DFT results

With DFT-r2SCAN, we obtain for a (112)-oriented surface of La2MgPd4Al3 in P-4m2 (outermost layer Al, subsurface Pd) a work function Φ of 3.58 eV. With DFT-r2SCAN, we obtain for a (001)-oriented surface of TaRuPd2 in P4/mmm (outermost layer half a plane of Pd, subsurface TaRu) a work function Φ of 4.17 eV. With DFT-r2SCAN, we obtain for the (111) surface of Heusler YAu2In in Fm-3m (ending in In over Au) a work function Φ of 4.44 eV. Calculations on a (211)-oriented surface of ε-Fe5Al8 (outermost layer FeAl, subsurface 2 Al) with DFT-r2SCAN yield a work function Φ of 4.39 eV. With DFT-r2SCAN, we obtain for a (001)-oriented surface of La2Au4GeSi3 in P-4m2 (outermost layer half a plane of Au, subsurface GeSi) a work function Φ of 4.79 eV. With r2SCAN+rVV10, we obtain for the (001) surface of Ca10Bi4O3 in I4/mmm (ending in CaBi over O) a work function Φ of 2.50 eV. With DFT-r2SCAN, we obtain for a (110)-oriented surface of zinc-blende GeSi in F-43m (outermost layer GeSi, subsurface GeSi) a work function Φ of 5.04 eV. Calculations on a (011)-oriented surface of Y3SiTe2 in Immm (outermost layer half a plane of Te, subsurface Y) with r2SCAN+rVV10 yield a work function Φ of 3.77 eV. Calculations on the (001) surface of Ca2Ir2In in Immm (ending in Ca over Ir2In) with DFT-r2SCAN yield a work function Φ of 2.03 eV. With DFT-r2SCAN, we obtain for a (101)-oriented surface of Sc4CSb2 in I4/mmm (outermost layer Sb, subsurface Sc) a work function Φ of 4.04 eV. Calculations on a (110)-oriented surface of Y5Ni2Bi in I4/mcm (outermost layer half a plane of Y, subsurface Ni) with DFT-r2SCAN yield a work function Φ of 3.28 eV. With DFT-r2SCAN, we obtain for a (021)-oriented surface of Zr3RuO in Cmcm (outermost layer Ru, subsurface Zr) a work function Φ of 3.69 eV. Calculations on a (112)-oriented surface of SrAg2Si2 in I4/mmm (outermost layer Si, subsurface SrAg2) with DFT-r2SCAN yield a work function Φ of 3.92 eV. With DFT-r2SCAN, we obtain for a (112)-oriented surface of Ca5Si3 in I4/mcm (outermost layer 2 Ca, subsurface Ca) a work function Φ of 2.34 eV. Calculations on the (111) surface of YbPtSb in F-43m (ending in Sb over Pt) with DFT-r2SCAN yield a work function Φ of 4.96 eV. Calculations on the (100) surface of MnP-type IrSi in Pnma (ending in Si over 2 Ir) with DFT-r2SCAN yield a work function Φ of 5.01 eV. As measured, IrSi (Pnma) has a work function of 5.08 eV (photoemission in UHV). With DFT-r2SCAN, we obtain for a (100)-oriented surface of Cd2GeP4 in Pnma (outermost layer Cd2GeP2, subsurface 2 P) a work function Φ of 5.02 eV. With DFT-r2SCAN, we obtain for the (0001) surface of Sr2BiIrO6 in R-3 (ending in half a plane of Bi over Sr) a work function Φ of 3.28 eV. With DFT-r2SCAN, we obtain for the (110) surface of NdFe4Al8 in I4/mmm (ending in half a plane of NdFe2 over 2 Al) a work function Φ of 3.26 eV. Calculations on the (110) surface of CaPt4Au in F-43m (ending in half a plane of Pt over CaPt2Au) with DFT-r2SCAN yield a work function Φ of 4.76 eV. With DFT-r2SCAN, we obtain for the (001) surface of Y5ScIn6 in Immm (ending in Y over YIn2) a work function Φ of 3.57 eV. Calculations on the (100) surface of MnB4 in Pnnm (ending in half a plane of Mn over B) with DFT-r2SCAN yield a work function Φ of 4.82 eV. Calculations on the (001) surface of Ba3Au2In4 in C2/m (ending in In over Ba) with DFT-r2SCAN yield a work function Φ of 2.40 eV. Calculations on a (101)-oriented surface of CuIr2O6 in P42/mnm (outermost layer Cu, subsurface O) with DFT-r2SCAN yield a work function Φ of 5.70 eV.